DFT results

- monoclinic NaAsS2 (space group C2/c, no. 15): GGA-PBEsol min. optical phonon freq. at Γ (imag. as negative) 62.70 cm⁻¹
- monoclinic Ti2CrMn2Fe (space group C2/m, no. 12): GGA-PBEsol formation energy per atom -0.28 eV/atom
- hexagonal zinc telluride (space group P6_3mc, no. 186), +0.75% axial strain in the [11-20] direction: r²SCAN volume per atom 28.7 Å3/atom [measured: unstrained ZnTe (P63mc): volume 27.59 Å³/atom (diffraction)]
- orthorhombic Ba2Au2Sn (space group Immm, no. 71): r2SCAN+SOC formation energy per atom -0.79 eV/atom
- tetragonal Rb2SeCl4I2 (space group I4/m, no. 87): LDA (remark: doubtful) harmonic average of the effective mass of holes over crystal directions 1.253 m_0
- AlNb4 (space group C2/m): SG4 volume per atom 17.2 Å3/atom
- tetragonal Fe2Sn3Si (space group I4mm, no. 107): PET-OMat-S (machine-learned potential) bulk modulus B0 77 GPa
- monoclinic SrCaS4 (space group P2/c, no. 13): SevenNet-0 (machine-learned potential) bulk modulus B0 36 GPa
- tetragonal LaEuPo2 (space group P4/mmm, no. 123), strained +1.5% in shear between [001] and [100]: GGA-PBEsol net spin moment 1.76 μ_B/atom
- CsPS2 (space group R-3m): HSE calculated smallest direct gap 2.075 eV
- rhombohedral CdScAsSe (space group R3m, no. 160): GGA-PBEsol volume per atom 27.8 Å3/atom
- cubic ScBr3 (scandium bromide) (space group Pm-3m, no. 221): r²SCAN min. optical phonon freq. at Γ (imag. as negative) 48.40 cm⁻¹, average high-frequency dielectric constant 3.940, direction-averaged n(0) 1.985, optical birefringence (extraordinary minus ordinary) 0.000
- orthorhombic Cu2Ag (space group Cmcm, no. 63), using the Cu2In cell parameters: GGA-PBEsol near-Fermi-level density of states (DOS, window half-width ≈ 0.2 eV) 0.328 states/eV per atom, polarization-averaged intraband plasma energy 7.611 eV, (ρλ)_avg over directions 8.752 10⁻¹⁶ Ω m²
- Ti6InBi (space group P-6m2): HSE near-Fermi-level density of states (DOS, window half-width ≈ 0.4 eV) 0.830 states/eV per atom, highest Gamma-point phonon wavenumber of the calculated cell 274.9 cm⁻¹
- orthorhombic Ca3Cd2 (space group Immm, no. 71): GGA-PBEsol formation energy per atom -0.26 eV/atom
- trigonal Mg5ZnTe6 (space group P-31m, no. 162), -2% axial strain in the [0001] direction: r²SCAN (remark: without LO-TO splitting) maximum zone-center phonon frequency (no LO-TO splitting) 300 cm⁻¹
- monoclinic SrCa5P3At3 (space group Cm, no. 8), 1.5 GPa: GGA-PBEsol (remark: without LO-TO splitting) maximum zone-center phonon frequency (no LO-TO splitting) 278 cm⁻¹
- hexagonal beryllium nitride: HSE calculated bandgap 4.66 eV [measured: Be3N2 (Ia-3): band gap 3.8 eV (film, ellipsometry)]
- tetragonal Mg4LaAg (space group P4/mmm, no. 123): LDA (remark: doubtful) near-Fermi-level density of states (DOS, window half-width ≈ 0.2 eV) 0.598 states/eV per atom
- cubic NbAgNi4 (space group F-43m, no. 216): LDA near-Fermi-level density of states (DOS, window half-width ≈ 0.2 eV) 0.643 states/eV per atom
- hexagonal diamond silicon, ε_biax = -2% in the (11-20) plane: r²SCAN total energy per atom referenced to zero strain 11.75 meV atom⁻¹, half-trace of the in-plane stress tensor (compression negative) -4.764 GPa
- ZrMo2AlN4 (space group P3m1), on the lattice of WMo2AlN4: HSE calculated bandgap 0.00 eV
- rhombohedral BaSrHf2O6 (space group R3, no. 146): LDA CBM effective mass 0.46 m_0
- monoclinic LuCuSnS3 (space group P2_1/m, no. 11): GGA-PBEsol ⟨dNN⟩ (Lu site, 6-fold coordination) 2.663 Å